DFT results

compound & space group & system & theory & remark & result & observed \\
\hline
Zn3STe2 & Imm2 & - & Stillinger-Weber (force field) & - & lowest optical phonon at the zone centre (negative if imaginary) 80.85 cm⁻¹ & - \\
La3Al3Ga & Imm2 & - & PET-MAD-S 1.6 (machine-learned potential) & doubtful: it relaxed to a cell whose proportions differ from the given one's by over 8% & bulk modulus 48 GPa & - \\
In3BiTe4(100) slab & I4/mmm & 6.2 Å thick layer & HISS & doubtful & work function 4.4 eV & - \\
CaTaN2(10-10) slab & R-3m & 5.4 Å thick layer & TASK & - & computed band gap 0.0 eV & - \\
V5GaGe2 & I4/mcm & - & r²SCAN & - & formation energy -0.4 eV per atom & - \\
Hf3Zr2C5 & I4/mmm & - & r2SCAN+rVV10 & - & density of states within about 0.4 eV of the Fermi level 0.131 states/eV per atom & - \\
Y3Ir2NiAl3 & P31m & neutral Ir vacancy, 27-atom cell & PBEsol & - & density of states within about 0.4 eV of the Fermi level 0.655 states/eV per atom & - \\
NiSe2O5 & C2/c & - & PBEsol+DMFT & - & largest lasting moment of a d shell in the paramagnet 1.886 μB; largest instantaneous moment of a d shell 1.919 μB & - \\
MgMnGe(100) slab & P4/nmm & 3.8 Å thick layer & MACE-MPA-0 (machine-learned potential) & - & surface energy 1.1 J/m² & - \\
Ca3Sc3ZnS8 & R-3m & neutral zinc-on-scandium antisite defect, periodic cell with 60 atoms & PBEsol & doubtful & density of states within about 0.4 eV of the Fermi level 0.221 states/eV per atom & - \\
chalcopyrite MgGeAs2 & - & beryllium at the magnesium position, substituted fraction x = 1/10 & PBEsol & - & substitution energy 0.8 eV & - \\
HfCrAl4 & Pmma & (001) surface, 13.1 Å film & HSE06 & - & work function 4.2 eV & - \\
CaNi4Si2(101) slab & I4/mcm & 10.1 Å thick layer & PBEsol & doubtful: the cells may differ in a second way, such as a distortion that only some of them made, so their differences needn't come from the stated change & surface energy 1.8 J/m² & - \\
tetragonal Cu2CdGeSe4 & - & - & HSEsol+SOC & doubtful & computed widest gap near the Fermi level 0.836 eV & band gap = 1.2 eV (tetragonal stannite, single crystal, 300 K, optical absorption) \\
Pd12AuBi3 & P4/mmm & nickel at the palladium position (site 2 of 5), substituted fraction x = 1/24 & PBEsol & - & density of states within about 0.4 eV of the Fermi level 0.550 states/eV per atom & - \\
TiAgCu4 & F-43m & gold at the copper position, substituted fraction x = 1/16 & HSE06 & - & density of states within about 0.4 eV of the Fermi level 0.448 states/eV per atom & - \\